{"compound": "Zr₈Cr₈BiAg₇S₃₂", "space_group": "#42", "method": "DFT (r2SCAN)", "density ρ [g/cm3]": 4.45, "formation energy with respect to competing phases [meV atom⁻¹]": 41, "cohesive energy of the solid [eV atom⁻¹]": 4.55, "Fermi-level density of states [per eV per atom]": 0.20}
{"compound": "Zn₂La₄O(3 3 1) slab", "space_group": "#227", "method": "r2SCAN+rVV10", "surface energy [J/m^2]": 1.12}
{"compound": "Hf₄CN", "space_group": "#109", "method": "DFT (r2SCAN)", "density ρ [g/cm3]": 12.95, "formation energy with respect to competing phases [meV atom⁻¹]": 38, "cohesive energy of the solid [eV atom⁻¹]": 7.35, "Fermi-level density of states [per eV per atom]": 0.42}
{"compound": "InSeS", "space_group": "#14", "method": "G0W0 with spin-orbit coupling", "calculated energy gap [eV]": 2.22}
{"compound": "olivine-type GdNaGeO₄", "method": "DFT (r2SCAN)", "remark": "the magnetic order is undecided", "magnetic moment per atom [μB per atom]": 0.00, "lab value": "saturation moment per atom = 1.01 μB (polycrystal, in a saturating field, 0.4 K, saturation magnetisation in fields up to 7 T)"}
{"compound": "Ru₃Sr₂O₈(1 0 0) slab", "space_group": "#12", "method": "DFT (r2SCAN)", "ionisation energy [eV]": 1.72}
{"compound": "AlFeZr", "space_group": "#38", "method": "r2SCAN, from the Fermi surface", "mean plasma frequency [eV]": 2.38}
{"compound": "Al₃MoHf₂", "space_group": "#166", "method": "DFT (r2SCAN)", "V/N [A^3/atom]": 17.4}
{"compound": "Hf4BN2", "space_group": "R-3m", "system": "(10-17) surface, slab: large", "method": "RPBE", "adsorption energy of atomic hydrogen at the GGA-RPBE level [eV]": -1.32}
{"compound": "beta-TeO₃", "method": "DFT (r2SCAN)", "calculated energy gap [eV]": 1.99, "lab value": "band gap = 3.25 eV (VF3-type rhombohedral (phase I, beta-TeO3), powder)"}
{"compound": "PrAsO₃(1 0 1) slab", "space_group": "#14", "method": "r2SCAN+rVV10", "remark": "4f levels left out", "ionization potential (semilocal DFT) [eV]": 6.35, "semilocal EA [eV]": 2.84}
{"compound": "CuEu₂H₆", "space_group": "#139", "method": "DFT (r2SCAN)", "bulk modulus B0 [GPa]": 65}
{"compound": "Ta13W3", "space_group": "Pm-3m", "method": "DFT (r2SCAN)", "magnetic moment per atom [μB per atom]": 0.00}
{"compound": "AgLaO₂", "space_group": "#166", "method": "hybrid DFT (HSE06)", "calculated direct band gap [eV]": 4.28, "calculated Eg (with SOC) [eV]": 4.19}
{"compound": "GeAs4Se8", "space_group": "F-43m", "method": "DD-r2SCANH with spin-orbit coupling", "calculated energy gap [eV]": 0.81}
{"compound": "MoGdSr₂O₆(0 1 0) slab", "space_group": "#14", "method": "r2SCAN+U", "remark": "with the NH3 split", "energy of adsorption of NH₃ at a metal or metalloid ion site [eV]": -1.31}